boron phosphide (space group P6̄m2, hexagonal)
functional: GFN1-xTB (tight binding)
calculated band gap: 0.7 eV
experiment: BP (F-43m): band gap 2.0 eV (300 K)

Mo4SSe3Te4 (space group Pm), -0.8% uniaxial strain along [010]
functional: HSE06@PBE
calculated band gap: 0.9 eV

CuPt-ordered InGaAs2 (space group R3m), +2.4% biaxial strain in the (0001) plane, other dimensions held
functional: LDA
calculated band gap: 0.0 eV
experiment: Ga0.5In0.5As (alloy, F-43m): band gap 0.72 eV (polycrystal, 300 K, direct, n = 5e16 to 2.5e18 cm-3, photoconductivity)

ordered Ge₀.₁Si₀.₉ (space group I4̄m2, tetragonal)
functional: PW91
calculated band gap: 0.6 eV